First-principles data

- Sr₂MnSeO₆ [I4/m], in the Sr₂MnTeO₆ lattice: r²SCAN (remark: without LO-TO splitting) highest Γ-point phonon frequency 511 cm^-1
- α-silver gallium oxide, strained +3% in shear between [11-20] and [0001]: HSE06 (remark: without LO-TO splitting) highest Γ-point phonon frequency 674 cm^-1 [lab value: unstrained AgGaO2 (3-layer polytype, R-3m): highest zone-centre phonon = 674 cm⁻¹ (powder, Raman)]
- YNaOS [R-3m]: HSE06 (remark: without LO-TO splitting) highest Γ-point phonon frequency 541 cm^-1
- HfSe [I4₁md]: optB86b-vdW (remark: without LO-TO splitting) highest Γ-point phonon frequency 223 cm^-1